First-principles data

SrAl2Ga2 (P-3m1) was studied in DFT (PBE), where its minimum optical phonon frequency ω_min at the Γ point (imaginary modes negative) equals 95.63 cm^-1.

Within vdW-DF-C09, Mg2AgAu (P4/mmm) (remark: doubtful: the cell and its end members may not have kept one structure) is found to have an enthalpy of mixing ΔH_mix from the Pm-3m end members MgAg and MgAu of -3.216 meV per atom.

Within DFT (PBEsol), HfSiC2 (P3m1) (4 GPa) is found to have a (V − V_0)/V_0 of -2.196 %.

LaAuGe (P63mc) (-0.8% axial strain in the [0001] direction) was studied in DFT (r2SCAN) (remark: doubtful), where its electronic density of states near the Fermi level (within about 0.2 eV) equals 0.168 states/eV per atom.

Within DFT (PBEsol), gray antimony (Sb) ((0001) biaxial strain, ε = +1%) is found to have an a of 4.363 Å, a c lattice constant of 10.95 Å, a mass density of 6.720 g/cm³, a mean nearest-neighbour distance of 2.938 Å, a smallest first-neighbour distance of antimony of 2.938 Å and a longest Sb bond length in the first coordination shell of 2.938 Å. In the lab, unstrained Sb (R-3m) shows a density of 6.6 g/cm³ (293 K). In the lab, unstrained Sb (grey, rhombohedral, R-3m) shows a = 4.308 Å.

PtCu2Al (Fm-3m) was studied in PET-OMAD-S (machine-learned potential), where its minimum optical phonon frequency ω_min at the Γ point (imaginary modes negative) equals 165.4 cm^-1.

B2 VRu was studied in DFT (PBEsol), where its mass density equals 9.627 g/cm³, its mean nearest-neighbour distance equals 2.573 Å, its a equals 2.971 Å and its mean Ru-site bond distance (CN = 8) equals 2.573 Å. Experiment gives VRu (Pm-3m) a = 3.003 Å (polycrystal, X-ray diffraction).

Within GLLB-SC, zinc-blende CdTe ((001) biaxial strain, ε = +1%) is found to have a calculated lowest direct bandgap of 1.341 eV. As measured, unstrained CdTe (F-43m) has a band gap of 1.56 eV (0 K).